compound & space group & case & expt. & functional & remark & result \\
\hline
CCTO (Ti₄Cu₃CaO₁₂) & - & - & - & a test of r2SCAN's magnetic order (no splitting calculated) & - & mean AM spin splitting at the HSE06 level 0.000 eV \\
RhCaAs & Pnma, #62 & - & - & r2SCAN & - & net magnetization 0.00 μ_B/atom \\
FeClF₂ & Cc, #9 & - & - & r2SCAN+U & - & net magnetization 0.00 μ_B/atom \\
WCs₂O₄ & Fd3̄m, #227 & - & - & r2SCAN & - & net magnetization 0.00 μ_B/atom \\
AuLiSe₂ & C2/m, #12 & - & - & r2SCAN & - & calculated density 6.72 g/cm3; energy above the lowest-energy combination of other phases 27 meV/atom; cohesive energy 3.09 eV/atom; total DOS at the Fermi energy 0.10 per eV per atom \\
KH₂F₆B & C2/c, #15 & - & - & r2SCAN+rVV10 & - & calculated min. direct gap 8.64 eV \\
L12 Pt3Pb & Pm-3m & no spin & - & r2SCAN & - & calculated density 19.19 g/cm3; cohesive energy 5.08 eV/atom; total DOS at the Fermi energy 0.29 per eV per atom \\
BeLaB & P6₃/mmc, #194 & - & - & r2SCAN & - & G 15.9 GPa; Young's modulus E 44.9 GPa \\
TiMnLiBr₆ & P312, #149 & - & - & r2SCAN+U+rVV10 & the magnetic order is undecided & maximum magnetic moment on an individual atom 4.54 Bohr magnetons; μ0M 0.00 T; energy gain of the FM state over the most stable alternative spin configuration 0.0 meV per magnetic atom \\
PdAsS & C2/c, #15 & - & - & r2SCAN+rVV10 & - & calculated density 6.01 g/cm3; energy above the lowest-energy combination of other phases 49 meV/atom; cohesive energy 3.91 eV/atom \\
Mo₈Cu₄Gd₄K₇O₄₀ & P1, #1 & - & - & r2SCAN & the magnetic order is undecided & net magnetization 0.02 μ_B/atom \\
AgI & P6₃/mmc, #194 & - & AgI (P63mc): band gap 2.8 eV & HSE06 & - & calculated min. direct gap 1.48 eV \\
Au₂Yb & I4/mmm, #139 & - & - & r2SCAN & - & calculated density 15.07 g/cm3; energy above the lowest-energy combination of other phases -35 meV/atom; cohesive energy 3.78 eV/atom; total DOS at the Fermi energy 1.43 per eV per atom \\
cubic BAs & F-43m & - & - & diffusion Monte Carlo on cohesion (with LDA's fixed nodes, against r2SCAN+rVV10) & - & DMC correction to E_coh -0.16 eV/atom \\
HBrO & Pnma & - & - & optB86b-vdW & - & net magnetization 0.00 μ_B/atom \\
GaInZnO₄ & R3m, #160 & - & GaInZnO4 (R-3m): band gap 3.5 eV (single crystal) & HSE06 & - & calculated energy gap 3.05 eV \\
Li4Cr2H13 & C2/m & - & - & r2SCAN & - & net magnetization 0.00 μ_B/atom \\
Pd₄BaGe₄ & I422, #97 & - & - & r2SCAN & - & heat of formation -0.54 eV/atom \\
VCoO₄ & Pnc2, #30 & - & - & r2SCAN & - & calculated density 5.32 g/cm3; energy above the lowest-energy combination of other phases 36 meV/atom; cohesive energy 5.41 eV/atom \\
Mn₂BaO₈ & Fddd, #70 & - & density 3.77 g/cm³ (298 K) & r2SCAN+U & - & calculated density 3.85 g/cm3; energy above the lowest-energy combination of other phases 185 meV/atom \\
VCr₂GaO₆ & R3, #146 & - & - & r2SCAN+rVV10 & - & heat of formation -2.43 eV/atom \\
olivine MnLiPO₄ & - & - & - & r2SCAN+U & - & calculated min. direct gap 4.47 eV \\
Cs2LiAlF6 & Fm-3m & - & - & DD-r2SCANH with spin-orbit coupling & - & offset of the lowest direct gap above the band gap computed with DD-r²SCANH 0.02 eV \\
Tc₂Ni₂Li₂O₇ & C2/m, #12 & - & - & r2SCAN+U & - & atomic volume 9.9 A^3/atom \\
NbTe₄ & P4/mcc, #124 & - & volume 28.88 Å³/atom (diffraction) & r2SCAN+rVV10 & - & atomic volume 29.4 A^3/atom \\
Al₂TlTeBr₅ & P1̄, #2 & - & - & HSEsol & - & net magnetization 0.00 μ_B/atom \\
CsCl-type HgNd & - & - & - & r2SCAN & 4f moments left out & maximum magnetic moment on an individual atom 0.23 Bohr magnetons; μ0M 0.10 T; Fermi-level spin polarization magnitude 49 %; energy gain of the FM state over the most stable alternative spin configuration 25 meV per magnetic atom \\
CrK₂O₃ & Cmc2₁, #36 & - & - & r2SCAN & - & heat of formation -2.02 eV/atom \\
VOF & P213 & - & - & HSE06 & - & calculated energy gap 1.83 eV \\
Ba4Mn3NbO12 & R-3m & - & - & r2SCAN & - & heat of formation -2.77 eV/atom \\
BaZnGe & P4/nmm & - & - & r2SCAN & - & calculated density 5.76 g/cm3; energy above the lowest-energy combination of other phases 52 meV/atom; cohesive energy 3.01 eV/atom; total DOS at the Fermi energy 0.12 per eV per atom \\
TaHg₂Br₆ & P1̄, #2 & - & - & HSE06 & - & calculated energy gap 1.74 eV \\